{"formula": "In2SnTe", "sg": "I-42d, #122", "xc": "DFT-r2SCAN", "remark": "without scattering by electrons", "a-axis lattice thermal conductivity at 300 K (r2SCAN, phonon BTE) [W m⁻¹ K⁻¹]": 4.25, "r2SCAN lattice thermal conductivity κL in the b direction at 300 K from the phonon Boltzmann equation [W m⁻¹ K⁻¹]": 4.25, "c-axis phonon thermal conductivity κph at T = 300 K (Boltzmann transport equation, r²SCAN meta-GGA) [W m⁻¹ K⁻¹]": 3.97, "mean κ_lat at 300 K with no phonon–isotope scattering (r2SCAN phonon BTE) [W m⁻¹ K⁻¹]": 4.19, "largest principal value of the r2SCAN BTE lattice thermal conductivity tensor at 300 K [W m⁻¹ K⁻¹]": 4.25}
{"formula": "ordered LiMg0.5Cd0.5P", "sg": "P-4m2, #115", "xc": "DFT-r2SCAN", "a-axis lattice thermal conductivity at 300 K (r2SCAN, phonon BTE) [W m⁻¹ K⁻¹]": 4.05, "r2SCAN lattice thermal conductivity κL in the b direction at 300 K from the phonon Boltzmann equation [W m⁻¹ K⁻¹]": 4.05, "c-axis phonon thermal conductivity κph at T = 300 K (Boltzmann transport equation, r²SCAN meta-GGA) [W m⁻¹ K⁻¹]": 3.23, "κ-weighted median phonon MFP (r2SCAN, BTE, 300 K) [nm]": 46.3, "mean κ_lat at 300 K with no phonon–isotope scattering (r2SCAN phonon BTE) [W m⁻¹ K⁻¹]": 3.85, "four-phonon scattering rate of heat-carrying phonons normalized to their total rate at 300 K (Boltzmann equation, r2SCAN functional) [%]": 5.1}
{"formula": "chalcopyrite copper gallium telluride", "sg": "I-42d, #122", "xc": "r2SCAN+rVV10", "a-axis lattice thermal conductivity at 300 K (r2SCAN, phonon BTE) [W m⁻¹ K⁻¹]": 13.12, "r2SCAN lattice thermal conductivity κL in the b direction at 300 K from the phonon Boltzmann equation [W m⁻¹ K⁻¹]": 13.12, "c-axis phonon thermal conductivity κph at T = 300 K (Boltzmann transport equation, r²SCAN meta-GGA) [W m⁻¹ K⁻¹]": 13.14, "κ-weighted median phonon MFP (r2SCAN, BTE, 300 K) [nm]": 194.8, "mean κ_lat at 300 K with no phonon–isotope scattering (r2SCAN phonon BTE) [W m⁻¹ K⁻¹]": 13.39, "four-phonon scattering rate of heat-carrying phonons normalized to their total rate at 300 K (Boltzmann equation, r2SCAN functional) [%]": 16.0, "experiment": "thermal conductivity 5.5 W/(m K) (polycrystal, 97% dense, 300 K, absolute steady-state method), thermal conductivity 8 W/(m K) (polycrystal, 295 K, laser flash with Dulong-Petit heat capacity)"}
{"formula": "ZnWN2", "sg": "P63/mmc, #194", "xc": "DFT-r2SCAN", "a-axis lattice thermal conductivity at 300 K (r2SCAN, phonon BTE) [W m⁻¹ K⁻¹]": 22.62, "r2SCAN lattice thermal conductivity κL in the b direction at 300 K from the phonon Boltzmann equation [W m⁻¹ K⁻¹]": 22.62, "c-axis phonon thermal conductivity κph at T = 300 K (Boltzmann transport equation, r²SCAN meta-GGA) [W m⁻¹ K⁻¹]": 6.90, "κ-weighted median phonon MFP (r2SCAN, BTE, 300 K) [nm]": 20.8, "mean κ_lat at 300 K with no phonon–isotope scattering (r2SCAN phonon BTE) [W m⁻¹ K⁻¹]": 18.46, "four-phonon scattering rate of heat-carrying phonons normalized to their total rate at 300 K (Boltzmann equation, r2SCAN functional) [%]": 19.9}